Computed values

According to r2SCAN+rVV10, Ga2SeS in R3m has a volume per atom of 23.0 Å^3/atom.
At the HSE06 level, Au3AsTe4 in I-42m, no. 121 ((001) in-plane biaxial strain of +2.25%, no out-of-plane cell relaxation) shows a calculated bandgap of 0.00 eV.
According to LC-ωPBE, ordered KNa0.5Li0.5Se in P-4m2, no. 115 (lattice fixed to that of K2NaLiS2) has a calculated bandgap of 8.78 eV.
According to r2SCAN, LaGaOTe2 in Pca2_1, no. 29 has an enthalpy of formation of -1.78 eV per atom.
At the PBEsol level, V3Mo5 in P4/mmm (-0.5% biaxial strain in the (001) plane) shows a N(E) within ~0.2 eV of E_F of 0.560 states/eV per atom, an elastic strain energy of 1.041 meV atom⁻¹ and an average in-plane stress (σ_xx + σ_yy)/2 (tensile > 0) of -2.500 GPa.
According to HSE06, MgHg2Zn2Te5 in I-4m2 has a calculated E_g^dir of 1.122 eV.
At the r2SCAN level, CsYIn2I2Br4 in P1, no. 1 shows an enthalpy of formation of -1.58 eV per atom.
At the mBEEF level, CsK4CuO2Se in P4/mmm, no. 123 shows a calculated bandgap of 1.63 eV.
At the PET-MAD-S 1.6 (machine-learned potential) level, Au shows a volume per atom of 17.8 Å^3/atom. In experiments on it, the volume is 16.96 Å³/atom (diffraction).
At the PBEsol level, In4As3Bi in P-43m, no. 215 shows an enthalpy of formation of -0.10 eV per atom.
According to evGW@r2SCAN, InGa5As6 in P31m has a calculated bandgap of 1.25 eV.
At the PBEsol level, Ba3SiO5 in P-43m shows a bulk elastic modulus of 82 GPa.
According to r2SCAN, La2PtAl3 in R-3m, no. 166 (under 2 GPa pressure) has an a of 5.633 angstrom, a unit-cell edge length c of 13.56 angstrom, a volumetric mass density of 7.404 g/cm^3, a mean nearest-neighbour (NN) spacing of 2.946 angstrom, a shortest La–neighbor distance in the first coordination shell of 3.270 angstrom and a longest center-to-vertex distance in the La coordination polyhedron of 3.451 angstrom.
At the vdW-DF-C09 level, Ag2LiInBr2Cl4 in P1 shows an average electron effective mass of 0.41 m_0.
At the WC level, CoRu3Ni4 in P4/mmm, no. 123 (lattice fixed to that of CoPt3Ni4) shows a N(E) within ~0.2 eV of E_F of 1.563 states/eV per atom, a spin polarization near E_F of -27.31 % and a largest on-site spin moment of 1.886 μ_B.
At the PBEsol level, MoCr7 in I4/mmm shows a N(E) within ~0.2 eV of E_F of 0.724 states/eV per atom.